{"formula": "LaCu2", "sg": "P6/mmm", "xc": "DFT-PBEsol", "cell volume per atom [Å³ per atom]": 19.8, "lab value": "volume 20.76 Å³/atom (diffraction)"}
{"formula": "wurtzite MgTe", "sg": "P63mc", "xc": "OFR2", "cell volume per atom [Å³ per atom]": 32.9, "lab value": "volume 33.00 Å³/atom (diffraction)"}
{"formula": "PrB6", "sg": "Pm-3m", "xc": "optB88-vdW", "cell volume per atom [Å³ per atom]": 10.2, "lab value": "volume 10.00 Å³/atom (diffraction)"}
{"formula": "BaCuSF", "sg": "P4/nmm", "xc": "vdW-DF-cx", "cell volume per atom [Å³ per atom]": 18.4}
{"formula": "CdCl2", "sg": "R-3m", "xc": "DFT-PBEsol", "cell volume per atom [Å³ per atom]": 26.3, "lab value": "volume 24.94 Å³/atom (diffraction)"}
{"formula": "L12 ScRh3", "xc": "rev-vdW-DF2", "cell volume per atom [Å³ per atom]": 14.8, "lab value": "volume 14.83 Å³/atom (diffraction)"}
{"formula": "zinc-blende GaAs", "xc": "PET-MAD (a learned potential that was trained on r2SCAN), at its own relaxed structure and not DFT's", "cell volume per atom [Å³ per atom]": 22.8, "lab value": "volume 22.59 Å³/atom (diffraction)"}
{"formula": "hexagonal YMnO3", "sg": "P6_3cm", "xc": "rVV10", "cell volume per atom [Å³ per atom]": 12.7, "lab value": "volume 12.49 Å³/atom (diffraction)"}
{"formula": "Sr2Si5N8", "sg": "Pmn21", "xc": "DFT (LDA)", "cell volume per atom [Å³ per atom]": 11.8}
{"formula": "YCl3", "sg": "C2/m", "xc": "PBE+D3", "cell volume per atom [Å³ per atom]": 30.2, "lab value": "volume 31.05 Å³/atom (diffraction)"}
{"formula": "orthorhombic Ag2SO4", "sg": "Fddd", "xc": "optB86b-vdW", "cell volume per atom [Å³ per atom]": 13.8, "lab value": "volume 13.40 Å³/atom (diffraction)"}
{"formula": "δ-HfN", "xc": "DFT-HSE06", "cell volume per atom [Å³ per atom]": 11.5, "lab value": "volume 11.53 Å³/atom (diffraction)"}
{"formula": "Cu2Sb-type Mn2Sb", "xc": "DFT (LDA)", "cell volume per atom [Å³ per atom]": 14.3, "lab value": "volume 18.17 Å³/atom (diffraction)"}
{"formula": "cubic Laves phase LuAl2", "xc": "vdW-DF2", "cell volume per atom [Å³ per atom]": 19.9}
{"formula": "hexagonal close-packed Lu", "xc": "BLYP", "cell volume per atom [Å³ per atom]": 29.8, "lab value": "volume 29.69 Å³/atom (diffraction)"}
{"formula": "green phase BaHo2CuO5", "xc": "r2SCAN+rVV10", "cell volume per atom [Å³ per atom]": 13.3, "lab value": "volume 13.67 Å³/atom (diffraction)"}
{"formula": "rock-salt AgBr", "case": "on the r2SCAN structure", "xc": "AFQMC", "remark": "in a supercell of 8 atoms, carried to the infinite crystal by the RPA", "cell volume per atom [Å³ per atom]": 23.9, "lab value": "volume 24.04 Å³/atom (diffraction)"}
{"formula": "sillenite Bi12SiO20", "xc": "BLYP", "cell volume per atom [Å³ per atom]": 17.5, "lab value": "volume 15.63 Å³/atom (diffraction)"}
{"formula": "Cr5B3", "sg": "I4/mcm", "xc": "revPBE", "cell volume per atom [Å³ per atom]": 9.3, "lab value": "volume 9.91 Å³/atom (diffraction)"}
{"formula": "TiOBr", "sg": "Pmmn", "xc": "revPBE+D3", "cell volume per atom [Å³ per atom]": 17.3, "lab value": "volume 18.77 Å³/atom (diffraction)"}
{"formula": "Cs2ZnGe3Se8", "sg": "P2_12_12_1", "xc": "RPBE", "remark": "it relaxed far from the starting structure", "cell volume per atom [Å³ per atom]": 38.8, "lab value": "volume 30.14 Å³/atom (293 K, diffraction)"}
{"formula": "alpha-SnSe", "sg": "Pnma", "xc": "MACE-MPA-0 (a learned potential that was trained on PBE), at its own relaxed structure and not DFT's", "cell volume per atom [Å³ per atom]": 28.8, "lab value": "SnSe (Fm-3m): volume 27.27 Å³/atom (diffraction)"}
{"formula": "NaCl-type BaS", "xc": "r2SCAN0", "cell volume per atom [Å³ per atom]": 32.9, "lab value": "volume 32.58 Å³/atom (diffraction)"}
{"formula": "Mn3Sn", "sg": "P63/mmc", "xc": "optB88-vdW", "cell volume per atom [Å³ per atom]": 14.2, "lab value": "volume 15.77 Å³/atom (diffraction)"}
{"formula": "Zn2MoO4(SeO3)", "sg": "P2_1", "xc": "r2SCAN+D3", "remark": "D3 may have made this false", "cell volume per atom [Å³ per atom]": 13.6, "lab value": "volume 13.87 Å³/atom (293 K, diffraction)"}
{"formula": "ZrSe3", "sg": "P2_1/m", "xc": "HSE06+D3", "cell volume per atom [Å³ per atom]": 22.4, "lab value": "volume 23.89 Å³/atom (diffraction)"}
{"formula": "rock-salt NaF", "sg": "Fm-3m", "xc": "DFT-PBE", "cell volume per atom [Å³ per atom]": 13.0, "lab value": "volume 12.44 Å³/atom (303 K, diffraction)"}
{"formula": "C14 HfAl2", "sg": "P6_3/mmc", "xc": "r2SCAN-L", "cell volume per atom [Å³ per atom]": 16.9}
{"formula": "spinel Si3N4", "xc": "DFT-PBEsol", "cell volume per atom [Å³ per atom]": 8.3, "lab value": "Si3N4 (P63/m): volume 10.40 Å³/atom (295 K, diffraction)"}
{"formula": "CdCl2-type NiCl2", "sg": "R-3m", "xc": "optB86b-vdW", "cell volume per atom [Å³ per atom]": 19.4, "lab value": "volume 20.31 Å³/atom (diffraction)"}
{"formula": "LiIn", "sg": "Fd-3m", "xc": "B3LYP", "cell volume per atom [Å³ per atom]": 20.7, "lab value": "volume 19.53 Å³/atom (diffraction)"}
{"formula": "CsAg5Te3", "sg": "P4_2/mnm", "xc": "rVV10", "cell volume per atom [Å³ per atom]": 28.3, "lab value": "volume 27.51 Å³/atom (diffraction)"}